Task: estimate the PBEsol result for Ag2Au2SnSb (space group P4mm).
Answer: bulk modulus 102 GPa

Task: estimate the PBEsol result for KNaLiAlH6 (space group F-43m).
Answer: formation energy -0.27 eV per atom

Q: What does r2SCAN give for iron monoaluminide (space group Pm-3m)?
A: The density of states within about 0.4 eV of the Fermi level is 1.030 states/eV per atom, the spin polarisation near the Fermi level is -79.50 % and the largest spin moment on one atom is 0.855 μB.
In the lab, it shows an ordered moment of 0 μB (for Fe).

Q: What does rVV10 give for ZrPt2S2Se4 (space group P3m1)?
A: The volume is 22.5 Å³ per atom.

Q: What does LDA give for CrNi2PtN (space group P4/mmm)?
A: The density of states within about 0.4 eV of the Fermi level is 1.168 states/eV per atom, the spin polarisation near the Fermi level is 26.90 % and the largest spin moment on one atom is 1.875 μB.

Task: estimate the r2SCAN result for cooperite (platinum(II) sulfide) (-3% biaxial strain parallel to (100)).
Answer: volume 18.0 Å³ per atom
Measurements on unstrained PtS (P42/mmc) find a volume of 18.36 Å³/atom (diffraction).

Q: What does PBEsol give for Mg3Rh2Cu (space group Cmmm)?
A: The density of states within about 0.2 eV of the Fermi level is 0.226 states/eV per atom, the shear modulus (Hill average) is 58.03 GPa, the Young's modulus (Hill average) is 148.1 GPa, the Poisson's ratio (Hill average) is 0.276, the longitudinal speed of sound in a polycrystal is 5.392 km/s and the transverse speed of sound in a polycrystal is 2.997 km/s.

Task: estimate the MACE-MPA-0 (machine-learned potential) result for GdSnN (space group P4/nmm) (2 GPa).
Answer: volume 21.0 Å³ per atom